{"formula": "monoclinic BaSrMgGa₂P₄", "sg": "Cm, #8", "xc": "PBEsol", "heat of formation [eV per atom]": -0.74}
{"formula": "SrCaCr2O8", "sg": "I-4m2", "xc": "SCAN+rVV10", "electron band mass [m_0]": 1.41}
{"formula": "β-Lu₂Si₂O₇", "case": "sheared by +2.25% between the [001] and [010] axes", "xc": "HSE06", "mean nearest-neighbor separation [Å]": 1.730, "d_min(Si–first shell) [Å]": 1.623, "distance from silicon to the furthest atom in its first coordination sphere [Å]": 1.633}
{"formula": "orthorhombic Cu₃ZnAl₂", "sg": "Immm, #71", "xc": "PBEsol", "average DOS within approximately ±0.4 eV of the Fermi level [states/eV per atom]": 0.190, "energy difference ΔE with respect to the Imma ordered configuration [meV per atom]": 0.062}
{"formula": "triclinic C₂H₈ClNOSn", "sg": "P1̄, #2", "xc": "rVV10", "calculated lowest direct bandgap [eV]": 3.211}
{"formula": "MnAl", "sg": "Pm-3m", "case": "+0.8% biaxial strain in the (001) plane", "xc": "PBEsol", "net spin moment [μ_B/atom]": 0.93}
{"formula": "tetragonal ScTiCo₂", "sg": "P4/mmm, #123", "xc": "PBEsol", "net spin moment [μ_B/atom]": 0.23}
{"formula": "tetragonal SnO", "sg": "I4/m, #87", "xc": "rev-vdW-DF2", "electron band mass [m_0]": 0.67}
{"formula": "monoclinic Ba₃Tl₂P₄", "sg": "C2/c, #15", "xc": "SevenNet-0 (machine-learned potential)", "heat of formation [eV per atom]": -0.63}
{"formula": "C40 CrSi2", "sg": "P6222", "case": "-1% uniaxial strain along [0001]", "lab value": "unstrained CrSi2 (P6422): volume = 12.02 Å³/atom (diffraction)", "xc": "r²SCAN", "atomic volume [Å³ per atom]": 11.5}
{"formula": "chalcopyrite CuAlS₂", "case": "sheared by +2.25% between the [100] and [001] axes", "lab value": "unstrained CuAlS2 (I-42d): hole mass = 1.1 m_e (single crystal, heavy holes, topmost valence band V1, from exciton translation mass 1.0-1.3, exciton reflectivity analysis)", "xc": "PBEsol", "hole conductivity effective mass (directional harmonic mean) [m_0]": 0.651, "energy difference ΔE with respect to the unstrained lattice [meV per atom]": 1.397, "shearing stress [GPa]": 1.098}
{"formula": "trigonal Ge₈SiC₇", "sg": "P3m1, #156", "case": "+1.6% isotropic strain within the (0001) plane", "xc": "rVV10", "average DOS within approximately ±0.4 eV of the Fermi level [states/eV per atom]": 0.239}
{"formula": "Cs6TeSO8F2", "sg": "F-43m", "xc": "HSE06", "calculated band gap [eV]": 4.16}
{"formula": "coesite (SiO2)", "sg": "C2/c", "case": "-2% biaxial strain in the (100) plane", "lab value": "unstrained SiO2 (C2/c): volume = 11.39 Å³/atom (diffraction)", "xc": "SevenNet-0 (machine-learned potential)", "atomic volume [Å³ per atom]": 11.5}
{"formula": "monoclinic SeOI₂", "sg": "P2₁/c, #14", "case": "under 1 GPa pressure", "xc": "r²SCAN+D3(BJ)", "atomic volume [Å³ per atom]": 29.2}
{"formula": "monoclinic Nb₂Mo₃Se₁₀", "sg": "Cm, #8", "case": "(001) biaxial strain, ε_∥ = -3.6%, ε_⊥ = 0", "xc": "r²SCAN+D3(BJ)", "mean nearest-neighbor separation [Å]": 2.525, "d_min(Nb–first shell) [Å]": 2.523, "distance from niobium to the furthest atom in its first coordination sphere [Å]": 2.603}
{"formula": "ScTaFeGe2", "sg": "C2/m", "xc": "r²SCAN", "heat of formation [eV per atom]": -0.38}
{"formula": "triclinic C₁₆H₁₅", "sg": "P1̄, #2", "case": "under 2 GPa pressure", "xc": "HSE06+D3(BJ)", "remark": "doubtful: the cell isn't fully relaxed", "calculated lowest direct bandgap [eV]": 1.764}
{"formula": "Mn2Pd4SiGe", "sg": "Amm2", "case": "no spin", "xc": "PBEsol", "cell parameter a [Å]": 7.392, "b [Å]": 2.700, "c-axis lattice parameter [Å]": 10.62, "theoretical density [g/cm³]": 9.963, "mean nearest-neighbor separation [Å]": 2.438}
{"formula": "tetragonal Pd₈Ag", "sg": "I4/mmm, #139", "xc": "PBEsol+DMFT", "largest lasting magnetic moment of any d shell in the paramagnetic regime [Bohr magnetons]": 0.105, "maximum instantaneous local moment of a d shell [Bohr magnetons]": 0.733, "quasiparticle mass enhancement": 1.210}
{"formula": "Mg5SnSTeSe4", "sg": "Cm", "xc": "PBEsol", "atomic volume [Å³ per atom]": 21.9}
{"formula": "BaLu2PdO5", "sg": "P4/mbm", "xc": "SevenNet-0 (machine-learned potential)", "incompressibility [GPa]": 150}
{"formula": "monoclinic benzene (C₆H₆)", "sg": "P2₁/c, #14", "case": "-1.5% isotropic strain within the (001) plane", "xc": "rVV10", "electron band mass [m_0]": 1.42}
{"formula": "orthorhombic CoPdNi", "sg": "Imm2, #44", "case": "+1.6% isotropic strain within the (001) plane", "xc": "MACE-MPA-0 (machine-learned potential)", "atomic volume [Å³ per atom]": 12.9}
{"formula": "triclinic CH₃F₂NOS", "sg": "P1̄, #2", "case": "under 2 GPa pressure", "xc": "HSE06+D3(BJ)", "electron band mass [m_0]": 1.05}
{"formula": "tetragonal WNi₂Si₂", "sg": "I4/mmm, #139", "xc": "PBEsol", "frequency of the lowest Γ-point optical mode (negative values denote imaginary frequencies) [1/cm]": 124.7}
{"formula": "chrysene (C₁₈H₁₂)", "case": "under 1.5 GPa pressure", "xc": "SCC-DFTB+LJ (tight binding)", "remark": "doubtful", "hole conductivity effective mass (directional harmonic mean) [m_0]": 7.000}
{"formula": "orthorhombic MnGeSb₂O₈", "sg": "Cmmm, #65", "xc": "PBEsol", "remark": "not the ground state; without LO-TO splitting", "highest optical phonon frequency at Γ [1/cm]": 685}
{"formula": "NbTa2Pt2Al4", "sg": "C222", "case": "at 4 GPa", "xc": "HSE06", "atomic volume [Å³ per atom]": 15.9}
{"formula": "orthorhombic Ba₂ZnS₃", "sg": "Pnma, #62", "case": "(001) biaxial strain, ε_∥ = +1.6%, ε_⊥ = 0", "lab value": "unstrained Ba2ZnS3 (Pnma): band gap = 3.18 eV (powder, optical absorption spectrum)", "xc": "HISS", "calculated lowest direct bandgap [eV]": 3.309}
{"formula": "orthorhombic C₄H₁₀NO₅Re", "sg": "Pca2₁, #29", "case": "under 2 GPa pressure", "xc": "HSE06+D3", "remark": "doubtful", "electron band mass [m_0]": 7.66}
{"formula": "T′-La₂CuO₄", "xc": "MS0", "average DOS within approximately ±0.2 eV of the Fermi level [states/eV per atom]": 0.103}